Calculated properties

1. Fe2RuNi2 (#107): PBEsol (remark: doubtful) DOS within ~0.2 eV of E_F 1.017 states/eV per atom, spin polarization near the Fermi level -15.30 %, largest single-site spin moment (m_max) 2.621 Bohr magnetons
2. TiMo (#65): r2SCAN+rVV10 calculated energy gap 0.00 eV
3. ScGaO3 (Pm-3m): r2SCAN enthalpy of formation -2.34 eV/atom
4. LiCu4BiO4 (C2), -1.5% biaxial strain in the (001) plane, other dimensions held: PBEsol average nearest-neighbor distance 1.877 Å, minimum distance from Li to its nearest neighbors 1.947 Å, first-shell Li bond distance (max.) 2.035 Å
5. HfP2S6 (#43): PBEsol enthalpy of formation -0.70 eV/atom
6. ordered InP0.5Sb0.5 (#156): PBEsol unit cell dimension a 4.355 Å, lattice parameter c 7.199 Å, ρ 5.369 g/cm^3, average nearest-neighbor distance 2.615 Å, minimum distance from In to its nearest neighbors 2.548 Å, first-shell In bond distance (max.) 2.813 Å
7. Ba2ZrNbO6 (P4/mmm): SevenNet-l3i5 (machine-learned potential) mean atomic volume 14.9 Å³ per atom
8. CsCl-type LiHg: MACE-MPA-0 (machine-learned potential) K_0 29 GPa
9. In4ClSe2S (#8): MACE-MPA-0 (machine-learned potential) enthalpy of formation -0.47 eV/atom
10. ω-Ti: PBEsol (remark: doubtful: the average over energy may be far from the value at the Fermi level itself, and can even change the other way) DOS within ~0.2 eV of E_F 0.972 states/eV per atom
11. In4P2AsSb (Pmm2), +0.75% uniaxial strain along [010]: PBE strain energy E_s 0.269 meV/atom, applied uniaxial stress (σ > 0 for tension) 0.441 GPa
12. PbHgTe2 (#160), under biaxial strain of +3.6% in the (0001) plane: LDA electron effective mass m* 0.39 mₑ
13. YCl, 2D slab, strained +2.4% along both in-plane axes: PBE+SOC DOS within ~0.2 eV of E_F 1.784 states/eV per atom
14. La2MnAl8 (#123): r2SCAN+rVV10 DOS within ~0.4 eV of E_F 0.455 states/eV per atom, spin polarization near the Fermi level -26.61 %, largest single-site spin moment (m_max) 2.858 Bohr magnetons
15. MgCu3O4 (P3m1): SevenNet-0 (machine-learned potential) C44 16.69 GPa, ν_VRH 0.426, v_L (polycrystal) 5.330 km/s, speed of sound (shear waves, polycrystal) 1.910 km/s, Debye temperature (elastic) 283.9 K
16. SrAl2HfO6 (#123): r2SCAN+rVV10 electron effective mass m* 0.59 mₑ
17. ordered Ge0.5Si2.5N4 (#166), pressure: 9 GPa: PBEsol electron effective mass m* 0.33 mₑ
18. Mo3Se2S4, 2D slab: PBE enthalpy of formation -0.83 eV/atom
19. Ga2B2N3As (#187), in the Al2B2N3As lattice: r2SCAN hole effective mass m_h* harmonically averaged over directions 0.198 mₑ
20. PtNiGe2 (#31): PBEsol DOS within ~0.2 eV of E_F 0.297 states/eV per atom
21. delta′-LiAl3, strained +4.5% in shear between [001] and [110]: r2SCAN+D3(BJ)-ATM lowest ω_opt(Γ) (< 0 if imaginary) 222.3 cm-1
22. La5ScO9 (#8): r2SCAN (remark: doubtful) hole effective mass m_h* harmonically averaged over directions 1.997 mₑ
23. ordered CdS0.5Te0.5 (#156), under biaxial strain of +2% in the (0001) plane: r2SCAN calculated energy gap 0.55 eV
24. TlPbI3 (#221), pressure: 4 GPa: HSE06 calculated energy gap 1.31 eV [measured: TlPbI3 (Cmcm) at ambient pressure: band gap = 2.23 eV (powder, 295 K, diffuse reflectance)]